Calculated properties

hexagonal TaSiC2 [P63mc] by DFT-LDA (remark: doubtful: it includes the strain energy of another functional's geometry) -> formation energy 0.10 eV atom⁻¹
Al3SbAs2 [P3m1] by SevenNet-0 (machine-learned potential) -> formation energy -0.37 eV atom⁻¹
cubic ordered Cd1.5Zn1.5P2 [P-43m] by DFT (PBE) -> V/N 21.4 Å³ per atom
YNbO4 [I-4m2], +2.4% biaxial strain in the (100) plane by HSE06@PBE -> calculated band gap 3.81 eV [experiment: unstrained YNbO4 (C2/c): optical gap = 4.4 eV (luminescence excitation spectrum)]
schuetteite (Hg3SO6) [P3121], biaxially strained by -1.2% in the (0001) plane by r2SCAN+D3(BJ) -> relative change in the (0001) interplanar spacing 1.414 %
MnI2, two-dimensional crystal by PBEsol+U (remark: without LO-TO splitting) -> ω_max(Γ) 210 cm^-1
Al2PSb [R3m] by DFT (PBEsol) -> V/N 24.6 Å³ per atom
TiWRh4 [F-43m] by PW91 (remark: doubtful: it includes the strain energy of another functional's geometry) -> formation energy 0.00 eV atom⁻¹
orthorhombic ZrVW [Imma], biaxially strained by -1.5% in the (001) plane by PET-MAD-S 1.6 (machine-learned potential) -> total energy per atom referenced to zero strain 5.782 meV/atom, average in-plane normal stress (+ tensile, − compressive) -3.605 GPa
monoclinic ordered SnS0.75Se1.25 [Cm], biaxially strained by +2% in the (100) plane by HSEsol -> calculated band gap 1.05 eV
orthorhombic Re3Fe3Pt2 [Amm2], -1.5% uniaxial deformation along [001] by DFT (PBEsol) -> V/N 13.1 Å³ per atom
rutile SnO2 [P42/mnm], +3% uniaxial strain along [001] by DFT (r2SCAN) (remark: without LO-TO splitting) -> ω_max(Γ) 758 cm^-1 [experiment: unstrained SnO2 (rutile, P42/mnm): highest zone-centre phonon = 779.2 cm⁻¹ (powder, Raman)]
Sb2Te3, two-dimensional crystal by PBE0@PBE -> calculated band gap 1.76 eV
tetragonal HfO2, biaxially strained by -2% in the (001) plane by GW (G₀W₀@PBE) -> calculated band gap 6.32 eV [experiment: HfO2 (phase not stated): band gap = 5.6 eV (approximate, gate dielectric)]
trigonal InGaAlP3 [P3m1] by HSE06@PBE -> calculated band gap 1.75 eV
tetragonal TlGaBi2 [P4/mmm] by DFT (PBE) -> N(E) within ~0.2 eV of EF 0.472 states/eV per atom
orthorhombic In2AlP2Sb [Imm2] by DFT (r2SCAN) -> electron band mass 0.10 m_e
rock salt PbTe [Fm-3m], biaxially strained by +0.5% in the (001) plane by DFT (PBEsol) -> V/N 33.8 Å³ per atom [experiment: unstrained PbTe (Fm-3m): volume = 33.36 Å³/atom (120 K, diffraction)]
orthorhombic ordered Mg0.4Zn0.6O [Imm2], biaxially strained by -1% in the (010) plane by DFT (PBEsol) -> V/N 11.7 Å³ per atom
CoPt2NiSi4 [Pm] by DFT-LDA -> N(E) within ~0.2 eV of EF 0.298 states/eV per atom
cubic LaB6 [Pm-3m] by DFT-LDA -> softest optical mode frequency at q = 0 (negative if unstable) 189.2 cm^-1
tetragonal PbSrZr2O6 [P4mm] by DFT (PBE) -> calculated band gap 3.01 eV
tetragonal Ti3VO8 [P-4m2] by rSCAN -> calculated band gap 0.00 eV
tetragonal Pb2ZrTiO6 [P4mm], +2.4% equibiaxial strain in (001), other strain components zero by DFT-LDA -> calculated band gap 1.68 eV